MgZnSe2 (R3m); MACE-MPA-0 (machine-learned potential); min. optical phonon freq. at Γ (imag. as negative) 52.52 cm-1
LiBr (P6_3/mmc), -3% (10-10) biaxial strain, out-of-plane dimension fixed; GGA-PBE (remark: doubtful; without LO-TO splitting); highest optical phonon frequency at Γ 414 cm-1 [experiment: LiBr (Fm-3m): highest zone-centre phonon 171 cm⁻¹ (film, 295 K, far-infrared transmission minimum)]
Li2AuCl3 (P-3m1), on the lattice of In2AuCl3; HSEsol; theoretical smallest direct gap 2.486 eV
WS2 (P-3m1); rev-vdW-DF2; near-Fermi-level density of states (DOS, window half-width ≈ 0.2 eV) 0.371 states/eV per atom; ⟨v_F⟩ 4.479 10⁵ m/s; total energy per atom referenced to the 2H (trigonal prismatic) polymorph 292.4 meV per atom
Zn5STe4 (R3m), +2.4% (0001) biaxial strain, out-of-plane dimension fixed; GGA-PBEsol; mean nearest-neighbor separation 2.571 Å; shortest bond length from Te to its first coordination sphere 2.640 Å; largest Te–ligand distance in the first coordination shell 2.647 Å
InAlNAs (Pmm2); GGA-PBE; near-Fermi-level density of states (DOS, window half-width ≈ 0.2 eV) 0.237 states/eV per atom; ⟨v_F⟩ 7.064 10⁵ m/s
wurtzite AlN (P6_3mc), biaxial ε_∥ = +3%, (0001) plane; r²SCAN; volume per atom 10.8 Å³/atom [experiment: unstrained AlN (P63mc): volume 10.43 Å³/atom (diffraction)]
MgBeO2 (P3m1), +1% uniaxial strain along [1-100]; GGA-PBEsol; strain energy E_s 0.341 meV per atom; axial stress under uniaxial loading (tensile positive) 1.274 GPa
Ge2Sc2S5 (P-3m1); PET-OMat-S (machine-learned potential) (remark: doubtful: it includes the strain energy of another functional's geometry); E_f -1.10 eV/atom
Si2GeO6 (C2), biaxial ε_∥ = -1.5%, (001) plane; GGA-PBE; unit cell dimension a 8.671 Å; unit-cell edge length b 4.923 Å; c 5.605 Å; theoretical density 3.120 g/cm³; mean nearest-neighbor separation 1.645 Å; shortest bond length from Si to its first coordination sphere 1.627 Å
HfMoCN (P-6), under 8 GPa; MACE-MPA-0 (machine-learned potential); volume per atom 11.5 Å³/atom
BeZnSe2 (P3m1), +1.5% shear strain between [1-100] and [0001]; HSE06@PBE; theoretical smallest direct gap 3.342 eV
Ag2GaAlS4 (I-4), biaxial ε_∥ = +2.4%, (001) plane; r²SCANh+D4; theoretical E_g 2.65 eV
Cu2CdZnO4 (P4/mmm); r²SCAN (remark: without LO-TO splitting); highest optical phonon frequency at Γ 582 cm-1
α-SrSi2, biaxial ε_∥ = +1.5%, (001) plane; GGA-PBEsol; volume per atom 23.2 Å³/atom [experiment: unstrained SrSi2 (P4332): volume 23.26 Å³/atom (diffraction)]
Nb2VNi9 (P6_3mc); GGA-PBE; largest local magnetic moment (spin contribution) 1.580 Bohr magnetons
Zr4AlGe (P-6m2); PET-OMAD-S (machine-learned potential) (remark: without LO-TO splitting); highest optical phonon frequency at Γ 306 cm-1
L10 PtZn, biaxial ε_∥ = -1%, (001) plane; GGA-PBE; volume per atom 14.5 Å³/atom [experiment: unstrained PtZn (P4/mmm): volume 14.40 Å³/atom (diffraction)]
Sn4PtTe10 (P-3m1); rev-vdW-DF2; volume per atom 29.8 Å³/atom
HfSn3O8 (Pmmm), biaxial ε_∥ = +4.5%, (010) plane; GGA-PBE; strain energy E_s 66.70 meV per atom; half-trace of the in-plane stress tensor (compression negative) 16.66 GPa
Ta2SnTiO8 (I-42m); GGA-PBE; min. optical phonon freq. at Γ (imag. as negative) -177.0 cm-1
CdBeSSe (P3m1); RPBE; volume per atom 22.2 Å³/atom
ScTaO4 (Cmmm), +1.6% (001) biaxial strain, out-of-plane dimension fixed; GGA-PBEsol; strain energy E_s 7.303 meV per atom; half-trace of the in-plane stress tensor (compression negative) 6.404 GPa
PtNi3SiGe3 (Pm); GGA-PBEsol; E_f -0.45 eV/atom
Rb2PdC2 (P-3m1), biaxial ε_∥ = +0.75%, (0001) plane; GGA-PBE; volume per atom 27.7 Å³/atom [experiment: unstrained Rb2PdC2 (P-3m1): volume 26.30 Å³/atom (diffraction)]
GaAl5Sb6 (Pm); PET-OMAD-S (machine-learned potential); E_f -0.12 eV/atom
Sn2GeSiO8 (P2/m), biaxial ε_∥ = -2%, (001) plane; GGA-PBEsol; static dielectric constant κ 12.8
NbW3Se6Te2 (Pm), under uniaxial strain of -0.8% in the [010] direction; PBE+D3(BJ) (remark: doubtful); near-Fermi-level density of states (DOS, window half-width ≈ 0.4 eV) 0.286 states/eV per atom
InTlTeSe (Ima2); SevenNet-l3i5 (machine-learned potential) (remark: without LO-TO splitting); highest optical phonon frequency at Γ 192 cm-1
Pt3S2Se4 (P-3m1), under uniaxial strain of +1.5% in the [11-20] direction; r²SCAN+rVV10; theoretical E_g 0.00 eV
Na2MnF6 (Fm-3m); MACE-MPA-0 (machine-learned potential) (remark: without LO-TO splitting); highest optical phonon frequency at Γ 591 cm-1
Al2AsP (F-43m); GGA-PBE; theoretical smallest direct gap 1.414 eV